DFT results

## As4BeCdPb2 (I-42m)
vdW-DF3-opt2 results
density of states within about 0.4 eV of the Fermi level: 0.182 states/eV per atom

## Co3Ga2Ge2 (Immm), (100) surface, 9.7 Å film
optB88-vdW results
density of states within about 0.2 eV of the Fermi level: 0.763 states/eV per atom

## Ga2Te5 (C2/m), Te(Ga)^{0}, simulation box of 35 atoms
HSE06+D3(BJ) results
calculated widest gap near the Fermi level: 0.790 eV
calculated gap between filled and empty levels: 0.000 eV
expt.: Ga2Te5 (I4/m): smallest direct gap 1.36 eV (film, optical absorption corrected for scattering)

## S2TeZn3 (Imm2), Te(S)^{0}, simulation box of 30 atoms
DD-r²SCANH results
calculated widest gap near the Fermi level: 2.737 eV
calculated gap between filled and empty levels: 2.737 eV

## t-O2Zr, Pd(Zr), 1 out of 16
OFR2 results
calculated widest gap near the Fermi level: 2.026 eV
calculated gap between filled and empty levels: 2.026 eV
expt.: undoped O2Zr (tetragonal, P42/nmc): band gap 5.8 eV

## AgIn2PSe2 (I-4m2)
MS1 results
remark: doubtful: the gap is so narrow that the bands may be inverted
mean electron effective mass: 0.04 m_e

## AsGaIn2Sb2 (I-4m2)
MACE-MPA-0 (machine-learned potential) results
shear modulus (Hill average): 20.96 GPa
Young's modulus (Hill average): 54.58 GPa
elastic constant C11: 79.61 GPa
elastic constant C12: 19.10 GPa
elastic constant C13: 38.12 GPa
elastic constant C33: 64.68 GPa

## LaHfNO2 (I212121), neutral Hf vacancy, 30-atom cell
optPBE-vdW results
remark: doubtful: the moment doesn't fit the electron count, so bands are partly filled on this k-mesh
net spin moment of the cell: 1.489 μB
largest spin moment on one atom: 0.686 μB